[DFT-r2SCAN] Ta2AlC [No. 160], (11-20)-oriented surface, film thickness 7.7 Å: surface energy γ = 3.0 J m⁻²
[CAM-B3LYP] InGa5PAs5 [No. 3]: theoretical largest spacing between adjacent energy levels near the Fermi level = 3.548 eV, theoretical E_LUMO − E_HOMO = 3.548 eV
[PET-OMAD-S (machine-learned potential)] GaB3N3P [No. 156]: wavenumber of the lowest-lying optical phonon at the Brillouin zone centre (negative if imaginary) = 145.6 1/cm
[DFT-r2SCAN] Pb4MgSe5 [No. 79]: CBM effective mass = 0.22 mₑ
[r²SCAN+rVV10] Y5CS5 [C2/m], (100) surface, 17.2 Å film: E_vac − EF = 3.2 eV
[HSE12] NbTi2C3 [No. 164], (10-10)-oriented surface, film thickness 10.7 Å: E_vac − EF = 4.1 eV
[DFT-r2SCAN] ordered Na0.5Li0.5YF4 [No. 63], neutral fluorine vacancy (next to 1 Li, 1 Na and 2 Y), 24-atom supercell, referenced to the pure elements: formation enthalpy = 6.9 eV
[SOGGA] ordered BaCoSi0.25Ge0.75 [No. 107] (remark: doubtful: it includes the strain energy of another functional's geometry): ΔH_mix relative to BaCoSi (P4/nmm) and BaCoGe (P4/nmm) = 0.061 meV/atom
[r²SCAN+SOC] Pd5Au2Cu [Pbam], neutral Pd vacancy (site 3 of 3), 32-atom cell, from the pure elements (remark: doubtful: it includes the strain energy of another functional's geometry): formation enthalpy = 1.2 eV
[DFT-PBEsol] ordered SrCuSb0.75As0.25 [No. 107]: density of states within about 0.4 eV of the Fermi energy = 0.163 states/eV per atom, ΔH_mix relative to SrCuAs (P4/nmm) and SrCuSb (P4/nmm) = 1.350 meV/atom
[optPBE-vdW] BaSr2RhO5 [No. 71], (100)-oriented surface, film thickness 7.6 Å (remark: doubtful: it includes the strain energy of another functional's geometry): surface energy γ = 1.1 J m⁻²
[HSE12s] Mo2CoNiSi2 [No. 160], (11-20)-oriented surface, film thickness 3.9 Å: theoretical energy gap = 0.0 eV
[MACE-MPA-0 (machine-learned potential)] NiAg2Cu4 [No. 160]: bulk modulus = 118 GPa
[DFT (LDA)] Sc5Ti3N8 [No. 166], neutral titanium on the scandium site (site 3 of 3), 32-atom supercell, referenced to the pure elements (remark: doubtful: it includes the strain energy of another functional's geometry): formation enthalpy = 0.8 eV
[PET-MAD-S 1.6+D3(BJ) (machine-learned potential)] ordered GeTe0.5S0.5Se [No. 4]: bulk modulus = 14 GPa
[HISS] SrCaGe [No. 129], (100)-oriented surface, film thickness 22.0 Å: electron affinity (EA) = 2.4 eV
[r²SCAN+SOC] Pt4Ag5 [No. 139], (110)-oriented surface, film thickness 12.0 Å (remark: doubtful: it includes the strain energy of another functional's geometry): surface energy γ = 1.7 J m⁻²
[DFT-r2SCAN] CaC2-type YC2, germanium incorporated on the carbon sublattice, substituted fraction x = 1/16: ΔE_sub = 2.3 eV
[r²SCAN+SOC] La2IrPt3Ga4 [No. 21], indium incorporated on the gallium sublattice (site 3 of 3), substituted fraction x = 1/12 (remark: doubtful: it includes the strain energy of another functional's geometry): ΔE_sub = 0.9 eV
[optB88-vdW] Ti2Ir3Sn2 [No. 160]: density of states within about 0.2 eV of the Fermi energy = 1.074 states/eV per atom
[SCAN+rVV10] ordered Cd0.5Hg0.5S0.25Te0.75 [No. 160], (11-20)-oriented surface, film thickness 11.2 Å: electron affinity (EA) = 4.6 eV
[sX-LDA] Al2O3 [No. 194]: theoretical Eg (direct) = 6.005 eV; vs measured: Al2O3 (R-3c): band gap 9.57 eV (at an unstated temperature, by vacuum ultraviolet spectroscopy)
[r²SCAN+D3(BJ)-ATM] Ba6ZrS8 [No. 225], neutral sulfur vacancy (5-fold site), 30-atom supercell, referenced to the pure elements: formation enthalpy = 5.0 eV
[DFT-r2SCAN] Cu2HgSnSe3Te [No. 8]: unit cell dimension a = 8.439 Å, cell length b = 8.429 Å, cell length c = 7.186 Å
[DFT-HSE06] YAuO [No. 129]: theoretical E_LUMO − E_HOMO = 0.070 eV
[DFT-HSE06] Sc2PdAg [No. 225], neutral scandium on the palladium site, 32-atom supercell, referenced to the pure elements (remark: doubtful: it includes the strain energy of another functional's geometry): formation enthalpy = 2.9 eV
[mBEEF] Pt3TeSe5 [R3], sheet, 2 layers (remark: doubtful): electron affinity (EA) = 4.9 eV
[DFT-HSE06] Be17Hf2 [No. 166], neutral beryllium vacancy (10-fold site), 38-atom cell, Be-rich growth conditions (remark: doubtful: it includes the strain energy of another functional's geometry): formation enthalpy = 2.1 eV
[optPBE-vdW] MnWN2 [P63/mmc], Sn substituting for W, 1 in 8: density of states within about 0.4 eV of the Fermi energy = 0.451 states/eV per atom, spin polarization near EF = -16.68 %, maximum local spin moment = 2.147 μ_B
[MACE-MPA-0 (machine-learned potential)] Sc4TiO4Se4 [No. 12]: cell volume per atom = 17 Å³ per atom
[DFT-r2SCAN] YVO4 [I41/amd], Cr substituting for Y, 1 in 8: net spin magnetic moment per cell = 3 μ_B, maximum local spin moment = 2.593 μ_B
[DFT-HSE06] YTiVIr2 [No. 22]: density of states within about 0.4 eV of the Fermi energy = 0.526 states/eV per atom